First-principles data

| Compound | Space group | Case | experiment | Method | Remark | Result |
|---|---|---|---|---|---|---|
| Ru3ZnSi2 | P4/mmm | - | - | LDA | - | D(E) averaged from about 0.2 eV below to about 0.2 eV above E<sub>F</sub> 0.633 states/eV per atom |
| CaHfIr2Al | I-4m2 | - | - | GGA-PBEsol | - | D(E) averaged from about 0.2 eV below to about 0.2 eV above E<sub>F</sub> 0.492 states/eV per atom; Voigt–Reuss–Hill shear modulus 37.52 GPa; E<sub>VRH</sub> 102.7 GPa; elastic modulus C<sub>11</sub> 155.9 GPa; elastic modulus C<sub>12</sub> 107.4 GPa; elastic modulus C<sub>13</sub> 110.8 GPa |
| AgCu2Pt | Ama2 | - | - | HSE06 | - | D(E) averaged from about 0.2 eV below to about 0.2 eV above E<sub>F</sub> 0.243 states/eV per atom |
| VAu<sub>4</sub> | I4/m | - | ordered moment 1 μB (for V, pulsed-field magnetization) | HSE06 | not the ground state | D(E) averaged from about 0.2 eV below to about 0.2 eV above E<sub>F</sub> 0.299 states/eV per atom; spin polarisation near the Fermi level 18.56 %; maximum site-projected spin moment 2.204 Bohr magnetons |
| NbBSe | R-3m | ε_[1-100] = -0.75%, uniaxial | - | rVV10 | - | D(E) averaged from about 0.2 eV below to about 0.2 eV above E<sub>F</sub> 0.249 states/eV per atom; ΔE vs. the undeformed cell 0.694 meV per atom; axial stress under uniaxial loading (tensile positive) -1.896 GPa |
| Cd<sub>2</sub>ScZn | F-43m | - | - | HSE06 | - | D(E) averaged from about 0.2 eV below to about 0.2 eV above E<sub>F</sub> 0.302 states/eV per atom; mean carrier speed at the Fermi energy 8.439 10⁵ m/s |
| MoPt<sub>2</sub> | Immm | ε_[100] = -1%, uniaxial | - | r²SCAN | - | D(E) averaged from about 0.2 eV below to about 0.2 eV above E<sub>F</sub> 0.596 states/eV per atom; mean carrier speed at the Fermi energy 5.438 10⁵ m/s; ΔE vs. the undeformed cell 1.768 meV per atom; axial stress under uniaxial loading (tensile positive) -3.965 GPa |
| SrNiSi | P4/nmm | +0.5% equibiaxial strain in (001) | - | HSE06 | - | D(E) averaged from about 0.2 eV below to about 0.2 eV above E<sub>F</sub> 0.529 states/eV per atom; ΔE vs. the undeformed cell 0.536 meV per atom; mean in-plane stress (negative in compression) 0.344 GPa |
| B2 iron monosilicide | - | -2% equibiaxial strain in (110) | - | HSE12s | doubtful: the average over energy may be far from the value at the Fermi level itself, and can even change the other way | D(E) averaged from about 0.2 eV below to about 0.2 eV above E<sub>F</sub> 0.040 states/eV per atom |
| La<sub>2</sub>CuGa | Pmm2 | - | - | LDA | - | D(E) averaged from about 0.2 eV below to about 0.2 eV above E<sub>F</sub> 0.733 states/eV per atom; mean carrier speed at the Fermi energy 2.972 10⁵ m/s |
| Sn<sub>3</sub>InN | Pm-3m | - | - | HISS | - | D(E) averaged from about 0.2 eV below to about 0.2 eV above E<sub>F</sub> 0.390 states/eV per atom |
| NiPd<sub>2</sub>Zn | Fm-3m | - | - | HISS | - | D(E) averaged from about 0.2 eV below to about 0.2 eV above E<sub>F</sub> 0.556 states/eV per atom; spin polarisation near the Fermi level -80.38 %; elastic modulus C<sub>11</sub> 123.0 GPa; elastic modulus C<sub>12</sub> 197.5 GPa; elastic modulus C<sub>44</sub> 149.9 GPa; maximum site-projected spin moment 1.048 Bohr magnetons |
| CaCoMnGe<sub>2</sub> | I-4m2 | +1% equibiaxial strain in (001) | - | LDA | - | D(E) averaged from about 0.2 eV below to about 0.2 eV above E<sub>F</sub> 0.709 states/eV per atom; spin polarisation near the Fermi level -42.29 %; maximum site-projected spin moment 2.147 Bohr magnetons |
| ZrVAu | P4/nmm | external pressure of 2.5 GPa | - | HSEsol | - | D(E) averaged from about 0.2 eV below to about 0.2 eV above E<sub>F</sub> 0.699 states/eV per atom |
| ordered Si<sub>0.5</sub>Ge<sub>0.125</sub>Sn<sub>0.375</sub> | Pmm2 | external pressure of 2 GPa | - | SCAN+rVV10 | - | D(E) averaged from about 0.2 eV below to about 0.2 eV above E<sub>F</sub> 0.026 states/eV per atom |
| ordered Sn<sub>0.5</sub>Ge<sub>0.5</sub> | P-6m2 | ε_[0001] = -2%, uniaxial | - | GGA-PBEsol | - | D(E) averaged from about 0.2 eV below to about 0.2 eV above E<sub>F</sub> 0.053 states/eV per atom; ΔE vs. the undeformed cell 4.332 meV per atom; axial stress under uniaxial loading (tensile positive) -2.329 GPa |